Calculated properties

GaAlO3 (space group R3m), at 2 GPa by HSE06+D3(BJ) => computed energy gap 4.42 eV; vs experiment: GaAlO3 (alloy, R-3c): band gap 6.45 eV (film, XPS energy-loss onset)
PbZn4Se2Te3 (space group R3m) by DFT-HSE06 => computed energy gap 1.12 eV
CdGa4Sb4S (space group R3m) by DFT (LDA) => computed energy gap 0.00 eV
Sc2InAl2N5 (space group C2/m) by WC => computed energy gap 1.72 eV
Zr2VB4 (space group Immm), fixed Ta2VB4 cell by DFT-r2SCAN => computed energy gap 0.00 eV
delafossite AgAlO2 (space group R-3m), at 12 GPa by TASK => computed energy gap 2.49 eV; vs experiment: AgAlO2 (3-layer polytype, R-3m) at ambient pressure: band gap 3.2 eV (powder, diffuse reflectance)
L10 FePt (space group P4/mmm) by HISS => computed energy gap 0.00 eV
Ag2TiS3 (space group Cc) by DFT-HSE06 => computed energy gap 2.07 eV
Hf2ZrSSe5 (space group Cm) by rVV10 => computed energy gap 0.43 eV
InAl3N2P2 (space group P3m1) by DFT-HSE06 => computed energy gap 0.00 eV
Si2TeS3 (space group C2) by DFT-HSE06 => computed energy gap 3.09 eV
Zr6Cr3Ir2Au (space group Cmmm) by PBEsol+DMFT => computed energy gap 0.00 eV